| crystal | space group | system | experiment | method | remark | result |
|---|---|---|---|---|---|---|
| BiSrBa | Imm2 | - | - | DFT-PBEsol | - | formation energy per atom -0.8 eV atom⁻¹ |
| Ga7AlP6Sb2 | Pm | -1% biaxial strain in the (001) plane | - | DFT-PBEsol | - | a 9.363 angstrom; b lattice parameter 3.911 angstrom; cell parameter along the c axis 9.529 angstrom; D_calc 4.500 g/cm³; average nearest-neighbor distance 2.379 angstrom; min. Al–1NN distance 2.318 angstrom |
| Ga₂In₃P₄As | Imm2 | - | - | PET-OMat-S (machine-learned potential) | - | formation energy per atom -0.3 eV atom⁻¹ |
| MoWS₂Se₂ | P3m1 | external pressure of 1 GPa | - | WC | - | reciprocal of the direction-averaged inverse hole effective mass 0.749 m_0 |
| CdZnGa4O8 | F-43m | +2.4% uniaxial strain along [110], other dimensions held | - | HSE06@PBE | - | calculated electronic band gap 3.4 eV |
| ZnMgO₂ | P3m1 | +3% (0001) biaxial strain | - | rigid-ion Morse (force field) | doubtful: it relaxed to a cell whose proportions differ from the given one's by over 8% | E(ε) − E(0) -5.356 meV atom⁻¹; ⟨σ_∥⟩ (tension positive) -11.15 GPa |
| SnZr₂HfO₈ | Amm2 | +6.75% [001]/[100] shear strain | - | DFT-PBEsol | - | calculated E_g (direct) 3.085 eV |
| BaSrTi₂O₆ (BST50) | P4/mmm | - | - | DFT-PBE | doubtful | reciprocal of the direction-averaged inverse hole effective mass 1.129 m_0 |
| HP3-silicon disulfide | - | - | - | hybrid DFT (HSE06) | - | calculated electronic band gap 3.7 eV |
| InSbS₃ | R3m | - | - | PET-OMAD-S+D3(BJ) (machine-learned potential) | - | formation energy per atom -0.5 eV atom⁻¹ |
| Ir (iridium) | - | - | shear modulus 209.86 GPa, Young's modulus 530 GPa, C11 580 GPa (fcc, 298 K), C12 242 GPa (single crystal, 300 K) | DFT-PBEsol | - | electronic density of states near the Fermi level (within about 0.2 eV) 0.905 states/eV per atom; average v_F 7.937 10⁵ m/s; G_H 242.5 GPa; Young's modulus E in the Hill approximation 602.9 GPa; elastic tensor component C11 648.6 GPa; elastic tensor component C12 262.3 GPa |
| KSbSe₂ | P2/c | +1.5% [001] uniaxial strain | - | DFT-PBE | - | reciprocal of the direction-averaged inverse hole effective mass 1.435 m_0; E(ε) − E(0) 0.658 meV atom⁻¹; uniaxial stress (tension positive) 0.426 GPa |
| CdSnO₂ | P4mm | with the lattice vectors of SnZnO₂ | - | PBE+D3(BJ) | - | reciprocal of the direction-averaged inverse hole effective mass 0.684 m_0 |
| AgVO₃ (silver metavanadate) | Fd-3m | - | - | PW91 | - | reciprocal of the direction-averaged inverse hole effective mass 0.749 m_0 |
| InAl7N8 | P4/mmm | +2% biaxial strain in the (001) plane | - | DFT-PBEsol | - | a 3.000 angstrom; cell parameter along the c axis 16.32 angstrom; D_calc 4.700 g/cm³; average nearest-neighbor distance 1.980 angstrom; min. In–1NN distance 2.121 angstrom; longest In–X distance (X = first-shell neighbor) 2.287 angstrom |
| CuNiMo | P3m1 | - | - | DFT-PBEsol | doubtful: it includes the strain energy of another functional's geometry | formation energy per atom 0.2 eV atom⁻¹ |
| NbTi₂PbO₆ | R32 | - | - | DFT (r2SCAN) | - | electronic density of states near the Fermi level (within about 0.2 eV) 0.300 states/eV per atom; degree of spin polarisation around E_F 67.27 %; maximum local spin moment 0.523 Bohr magnetons |
| VInC₂ | P3m1 | -1% [0001] uniaxial strain | - | DFT (r2SCAN) | doubtful | electronic density of states near the Fermi level (within about 0.2 eV) 0.275 states/eV per atom |
| Al₂SeS | P-3m1 | with the lattice vectors of Ga₂SeS | - | DFT (LDA) | - | bulk elastic modulus 40 GPa |
| NbYCS | R3m | - | - | DFT-PBE | - | electronic density of states near the Fermi level (within about 0.2 eV) 0.274 states/eV per atom; average v_F 3.146 10⁵ m/s |
| Zr₃PbO₄H₆ | Fm-3m | external pressure of 12 GPa | - | DFT-PBEsol | - | reciprocal of the direction-averaged inverse hole effective mass 1.014 m_0 |
| PdAuAgBi | R-3m | - | - | DFT (r2SCAN) | - | calculated electronic band gap 0.0 eV |
| Bi₂Mg₂Eu | P-3m1 | +1.6% (0001) biaxial strain | unstrained Bi2Mg2Eu (P-3m1): volume 30.90 Å³/atom (173 K, diffraction) | DFT-PBEsol | - | volume 31 Å3/atom |
| PbMgK₂O₄ | F-43m | - | - | MACE-MPA-0 (machine-learned potential) | without LO-TO splitting | top zone-centre optical mode 780 cm^-1 |